Calculated properties

[G₀W₀@r2SCAN] manganese gallium selenide (space group I-4), gap: G0W0, wavelength: 589, thickness: 500 (remark: by VASP): computed target G0W0 bandgap for the scissors-shifted spectrum = 3.05 eV; vs observed: band gap = 2.5 eV (single crystal, 298 K, optical absorption edge)